Computed values

crystal & symmetry & system & functional & remark & result & lab value \\
\hline
yttrium sesquiselenide (Y$_{2}$Se$_{3}$) & #164 & - & sX-LDA & - & C$_{33}$ 75.89 GPa; C$_{44}$ 40.77 GPa; ν (Hill average) 0.396; polycrystalline longitudinal sound velocity 4.010 km/s; transverse acoustic velocity v$_{T}$ in polycrystalline form 1.666 km/s; elastic Debye temperature θ$_{D}$ 190.6 K & - \\
titanium tantalum carbide Ti$_{2}$TaC & #194 & - & PBEsol & doubtful: the cell is unstable against strain in DFT & C$_{11}$ -267.7 GPa; C$_{12}$ 738.3 GPa; C$_{13}$ 87.94 GPa; C$_{33}$ 299.1 GPa; C$_{44}$ 12.68 GPa & - \\
hafnium titanium iron antimonide HfTiFe$_{3}$Sb$_{2}$ & #8 & atomic ordering with R3m symmetry & r2SCAN & - & average volume per atom 15 Å3/atom & - \\
KAuTeSe$_{2}$ & #15 & - & PBEsol & - & harmonic mean of the directional hole effective masses 0.452 m0; Hill-averaged shear modulus G$_{H}$ 7.95 GPa; VRH Young's modulus 21.16 GPa; ν (Hill average) 0.331; polycrystalline longitudinal sound velocity 2.285 km/s & - \\
intermetallic CoPt$_{7}$ & #225 & +1% (001) biaxial strain & PBEsol & - & crystal density 20.12 g/cm³; average nearest-neighbor distance ⟨d$_{NN}$⟩ 2.739 Å; minimum first-shell distance around Pt 2.739 Å; longest Pt–neighbour distance in the first coordination sphere 2.770 Å; lattice strain Δd/d$_{0}$ of the (001) planes -1.220 % & - \\
C$_{18}$H$_{10}$Br$_{2}$N$_{2}$O$_{4}$ & #14 & pressure: 0.5 GPa & rVV10 & - & average volume per atom 11 Å3/atom & C18H10Br2N2O4 (P21/c) at ambient pressure: volume 11.17 Å³/atom (298 K, diffraction) \\
Pu4As3P & Pm-3m & - & r2SCAN & - & average volume per atom 25 Å3/atom & - \\
intermetallic MnNiZn$_{6}$ & #139 & pressure: 12 GPa & r2SCAN & - & total magnetic moment per atom 0.0 Bohr magnetons per atom & - \\
intermetallic CoCu$_{5}$Pd$_{3}$ & #44 & - & LDA & - & total magnetic moment per atom 0.2 Bohr magnetons per atom & - \\
AgSb2F12 & P-1 & - & r2SCAN+D4 & doubtful: the average over energy may be far from the value at the Fermi level itself, and can even change the other way & N(E) within ~0.4 eV of E$_{F}$ 0.209 states/eV per atom & - \\
intermetallic CoCu$_{5}$ & #123 & - & EAM (force field) & - & Hill-averaged shear modulus G$_{H}$ 51.77 GPa; VRH Young's modulus 137.5 GPa; C$_{11}$ 230.7 GPa; C$_{12}$ 61.42 GPa; C$_{13}$ 113.5 GPa; C$_{33}$ 160.8 GPa & - \\
intermetallic Rh$_{3}$Cu$_{2}$ & #166 & - & optB86b-vdW & doubtful: it includes the strain energy of another functional's geometry & formation energy from the elements 0.0 eV per atom & - \\